DFT results

With DFT-r2SCAN, we obtain for Cs2KBiF6 [R-3] a calculated band-gap energy of 5.5 eV.

With DFT-HSE06, we obtain for niobium dioxide bromide (NbO2Br) [Pnma, No. 62] a calculated band-gap energy of 2.7 eV.

Calculations on YNbN2 (yttrium niobium nitride) [R-3m, No. 166] with DFT-PBE yield a calculated band-gap energy of 0.0 eV.

With DFT-r2SCAN, we obtain for the Th-Al compound ThAl4 [I4/mmm, No. 139] a calculated band-gap energy of 0.0 eV.

With DFT-HSE06, we obtain for NbO2F [P4/mmm] a calculated band-gap energy of 2.4 eV. In the lab, NbO2F (alloy, Pm-3m) shows a band gap of 3.1 eV (diffuse reflectance).

Calculations on zinc aluminum telluride (ZnAl2Te4) [I-4, No. 82] with DFT-r2SCAN yield a calculated band-gap energy of 2.1 eV.

Calculations on rhombohedral FOTm with DFT-HSE06 (remark: 4f levels left out) yield a calculated band-gap energy of 7.0 eV.

With DFT-HSE06, we obtain for hexagonal La2O3 [P-3m1] a calculated band-gap energy of 5.3 eV. As measured, it has a band gap of 6.0 eV (approximate).

Calculations on BrHg3ITe2 [C2/m, No. 12] with r²SCAN+rVV10 yield a calculated band-gap energy of 1.5 eV.

Calculations on Ag2HfCl6 [P-31m] with DFT-HSE06 yield a calculated band-gap energy of 4.0 eV.

With DFT-r2SCAN, we obtain for RbSmO2 (rubidium samarium oxide) [R-3m, No. 166] (remark: 4f levels left out) a calculated band-gap energy of 4.0 eV.

Calculations on F2SSr2 [P-3m1, No. 164] with GW (G0W0 from r²SCAN) yield a calculated band-gap energy of 5.7 eV.

Calculations on Cl2Mg2S [R-3m, No. 166] with DFT-HSE06 yield a calculated band-gap energy of 5.2 eV.

Calculations on sodium tetrachloromercurate (Na2HgCl4) [Pbam, No. 55] with DFT-HSE06 yield a calculated band-gap energy of 3.6 eV.

Calculations on lead chloride iodide (PbICl) [P4/nmm, No. 129] with DFT-HSE06 yield a calculated band-gap energy of 3.5 eV.

With DFT-HSE06, we obtain for Se4TeZn5 [I-4m2, No. 119] a calculated band-gap energy of 2.1 eV.

With DFT-HSE06, we obtain for double perovskite Ba2O6SbSm (remark: 4f levels left out) a calculated band-gap energy of 5.9 eV.

With r²SCAN+rVV10, we obtain for ILiO6Pb [P312, No. 149] a calculated band-gap energy of 0.5 eV.

Calculations on BaOs2P2 (barium osmium phosphide) [I4/mmm, No. 139] with DFT-r2SCAN yield a calculated band-gap energy of 0.0 eV.

With HSE06+D3, we obtain for As2I3Si3 [P312, No. 149] a calculated band-gap energy of 2.0 eV.

With r²SCAN+rVV10, we obtain for barium uranate (BaUO4) [P-1, No. 2] a calculated band-gap energy of 2.3 eV.

Calculations on BaBe2N2 (barium beryllium nitride) [I4/mcm, No. 140] with DFT-HSE06 yield a calculated band-gap energy of 2.3 eV.

Calculations on O4RhSb [I41md, No. 109] with DFT-HSE06 yield a calculated band-gap energy of 2.0 eV.

Calculations on β-NaFeO2-type magnesium silicon nitride with DD-r²SCANH yield a calculated band-gap energy of 6.6 eV. Experimentally, MgSiN2 (Pna21) has a band gap of 5.6 eV (X-ray emission and absorption).